In experiments on undoped SnS2 (4-layer polytype, P63mc), the band gap is 2.22 eV (optical absorption).
Q: What does DD-RSH-CAM give for Se substituting for Sn in 4H-SnS2 (space group P63mc) (25% Se)?
A: The calculated largest E_g near the Fermi energy is 1.406 eV and the calculated E_LUMO − E_HOMO is 1.406 eV.

Q: What does PBEsol give for BaMnCO3F2 (space group P6_3/m, hexagonal)?
A: The calculated largest E_g near the Fermi energy is 2.028 eV and the calculated E_LUMO − E_HOMO is 2.028 eV.

Task: estimate the PBEsol+D3 result for KBe4As3 (space group P4/mmm, tetragonal).
Answer: calculated largest E_g near the Fermi energy 0.355 eV and calculated E_LUMO − E_HOMO 0.355 eV

Task: estimate the r2SCAN result for an iodine-on-bromine substitution in a sheet of C3NH5Br (16.7% I substitution).
Answer: calculated largest E_g near the Fermi energy 3.803 eV and calculated E_LUMO − E_HOMO 3.803 eV

Q: What does HSE06 give for a neutral tellurium-on-selenium antisite defect (site 4 of 4) in Pb6SSe4Te (space group P1, triclinic) (36 atoms/cell)?
A: The calculated largest E_g near the Fermi energy is 0.648 eV and the calculated E_LUMO − E_HOMO is 0.648 eV.

Task: estimate the PBEsol result for Sr2PbSnO6 (space group P2_1/c, monoclinic).
Answer: calculated largest E_g near the Fermi energy 1.259 eV and calculated E_LUMO − E_HOMO 1.259 eV

Q: What does r2SCAN give for a neutral Lu interstitial in KLuW2O8 (space group C2/c) (48-atom cell)?
A: The calculated largest E_g near the Fermi energy is 3.086 eV and the calculated E_LUMO − E_HOMO is 0.000 eV.

Q: What does HLE17 give for In5GaP6 (space group P2, monoclinic)?
A: The calculated largest E_g near the Fermi energy is 1.045 eV and the calculated E_LUMO − E_HOMO is 1.045 eV.

Q: What does HSE06 give for MgZn7S5Se3 (space group P3m1, trigonal)?
A: The calculated largest E_g near the Fermi energy is 2.702 eV and the calculated E_LUMO − E_HOMO is 2.702 eV.

Q: What does HSE06 give for a sulfur-on-selenium substitution in Ca4SeTe3 (space group Cmmm, orthorhombic) (site fraction 1/4)?
A: The calculated largest E_g near the Fermi energy is 2.303 eV and the calculated E_LUMO − E_HOMO is 2.303 eV.

Task: estimate the HSE06 result for a silicon-on-nitrogen substitution (site 1 of 3) in Mg3CrN4 (space group Pmn2_1, orthorhombic) (12.5% Si substitution).
Answer: calculated largest E_g near the Fermi energy 0.558 eV and calculated E_LUMO − E_HOMO 0.000 eV

Q: What does HSE06 give for a gallium-on-iron substitution in YFe2O4 (space group P2/m, monoclinic) (site fraction 1/8) (remark: doubtful: the cells may differ in a second way, such as a distortion that only some of them made, so their differences needn't come from the stated change)?
A: The calculated largest E_g near the Fermi energy is 1.456 eV, the calculated E_LUMO − E_HOMO is 1.456 eV and the largest atomic spin magnetic moment is 4.036 μ_B.